Simulation summary

Ti2Se [P63/mmc] (-3.6% biaxial strain in the (0001) plane) was studied in SevenNet-l3i5 (machine-learned potential) (remark: without LO-TO splitting), where its maximum zone-center phonon frequency (no LO-TO splitting) equals 333 cm-1. Within HSE, orthorhombic WAl₂ [Cmcm, orthorhombic] (remark: without LO-TO splitting) is found to have a maximum zone-center phonon frequency (no LO-TO splitting) of 434 cm-1. tetragonal ZrV₂Ru₃ [P4/mmm, tetragonal] was studied in GGA-PBEsol, where its ρ0λ within the basal plane equals 8.756 10⁻¹⁶ Ω m², its product of resistivity and electron mean free path along the c direction equals 12.74 10⁻¹⁶ Ω m², its Poisson's ratio νH in the Hill approximation equals 0.349, its polycrystalline P-wave velocity equals 5.932 km s⁻¹, its S-wave velocity of the polycrystalline material equals 2.858 km s⁻¹ and its elastic-constant Debye temperature TD equals 392.7 K. Within HSE, orthorhombic Cs₄AgI₃ [Cmmm, orthorhombic] (under 4 GPa) is found to have a calculated lowest direct bandgap of 2.083 eV. Within SCAN+rVV10, CuAlSeTe [I212121] is found to have an E_f of -0.5 eV/atom. Within PBEsol+SOC, perovskite cadmium metastannate is found to have a calculated lowest direct bandgap of 0.870 eV. In the lab, it shows an optical gap of 3.0 eV (at an unstated temperature). Within GGA-PBEsol, KMgAgTe2 [I-4m2] is found to have a calculated band-gap energy of 1.4 eV. Within CAM-B3LYP, monoclinic lithium metazirconate [C2/c, monoclinic] is found to have a calculated band-gap energy of 9.4 eV. In the lab, it shows a smallest direct gap of 5.5 eV (powder, UV-vis diffuse reflectance). Within PET-OMat-S (machine-learned potential), hexagonal YHf₂B₆ [P6/mmm, hexagonal] is found to have a cell volume per atom of 11 A^3/atom. trigonal Fe₂AlSi₂ [P3̄m1, trigonal] was studied in HISS, where its calculated band-gap energy equals 0.0 eV. Within MACE-MPA-0 (machine-learned potential), monoclinic Hg₄STe₃ [C2/m, monoclinic] is found to have a VRH shear modulus G of 13.18 GPa, an aggregate Young's modulus Y (VRH) of 35.71 GPa, a Poisson's ratio νH in the Hill approximation of 0.355, a polycrystalline P-wave velocity of 2.541 km s⁻¹, a S-wave velocity of the polycrystalline material of 1.205 km s⁻¹ and an elastic-constant Debye temperature TD of 133.2 K. Within GGA-PBEsol, HgBe3S3Se [R3m] (-1% uniaxial strain along [11-20]) is found to have a cell volume per atom of 17 A^3/atom. orthorhombic PtAu₅ [Cmmm, orthorhombic] (-2.4% isotropic strain within the (100) plane) was studied in EAM (force field), where its total energy per atom referenced to zero strain equals 8.158 meV atom⁻¹ and its ⟨σ∥⟩ (tension positive) equals -2.755 GPa. tetragonal MgNi₂In [P4/mmm, tetragonal] was studied in GGA-PBEsol, where its E_f equals -0.2 eV/atom. tetragonal Ni₅PtCo₂ [I4/mmm, tetragonal] was studied in GGA-PBEsol, where its E_f equals 0.0 eV/atom. Within HSE, tetragonal Ti₂Ru₄RhAl₃ [P4mm, tetragonal] is found to have a DOS near EF (about ±0.2 eV) of 0.293 states/eV per atom. Within GGA-PBEsol, monoclinic YIn₂GaN₄ [Pm, monoclinic] is found to have an E_f of -0.5 eV/atom. rhombohedral ScIn₃GaN₅ [R3m, rhombohedral] ((0001) plane strained biaxially by -2.25%, remaining dimensions unchanged) was studied in mTASK, where its calculated lowest direct bandgap equals 1.338 eV. Within MACE-MPA-0+D3(BJ) (machine-learned potential), monoclinic bismuth sulfide bromide [P2₁/m, monoclinic] (+0.8% isotropic strain within the (100) plane) is found to have a cell volume per atom of 31 A^3/atom. As measured, unstrained BiSBr (Pnma) has a volume of 26.00 Å³/atom (diffraction). Within HSE06+D3(BJ), monoclinic HfZrS₄ [C2/m, monoclinic] (-4.5% strain applied along the [010] axis) is found to have a calculated lowest direct bandgap of 1.319 eV. Within HSE, TiZr2Ag [Cmmm] is found to have a calculated band-gap energy of 0.0 eV. Within GLLB-SC, orthorhombic BaSeBr [Immm, orthorhombic] (-3% strain applied along the [010] axis) is found to have a calculated lowest direct bandgap of 3.060 eV. cubic Al₃Ge [Fm3̄m, cubic] was studied in HSE03 (remark: without LO-TO splitting), where its maximum zone-center phonon frequency (no LO-TO splitting) equals 231 cm-1. SrBaNI [P63mc] was studied in PET-OMAD-S (machine-learned potential), where its VRH shear modulus G equals 20.60 GPa, its aggregate Young's modulus Y (VRH) equals 52.50 GPa, its elastic tensor component C11 equals 67.30 GPa, its elastic tensor component C12 equals 27.43 GPa, its elastic tensor component C13 equals 22.05 GPa and its elastic tensor component C33 equals 71.46 GPa. tetragonal strontium molybdate [P4/nbm, tetragonal] was studied in DD-r²SCANH, where its calculated band-gap energy equals 5.9 eV. cubic PbSi₇C₈ [F4̄3m, cubic] was studied in mBJ, where its hole effective mass mh* harmonically averaged over directions equals 0.590 m0. Within AM05, orthorhombic Zr₅Al [Cmmm, orthorhombic] is found to have a DOS near EF (about ±0.4 eV) of 1.128 states/eV per atom. Within LDA, tetragonal YTi₂Al₄ [I4/mmm, tetragonal] is found to have a DOS near EF (about ±0.2 eV) of 1.067 states/eV per atom. Within r²SCAN, monoclinic TaW₂VP₄ [C2, monoclinic] is found to have a bulk resistivity at room temperature of 19 uOhm cm. monoclinic FeNi₂Se₄ [C2/m, monoclinic] was studied in r²SCAN (remark: doubtful), where its frequency of the lowest Γ-point optical mode (negative values denote imaginary frequencies) equals 95.71 cm-1. LuZnAl [Imma] was studied in r²SCAN, where its cell volume per atom equals 18 A^3/atom. MgGeAs2 [I-42d] was studied in PET-OMat-S+D3(BJ) (machine-learned potential), where its frequency of the lowest Γ-point optical mode (negative values denote imaginary frequencies) equals 62.52 cm-1.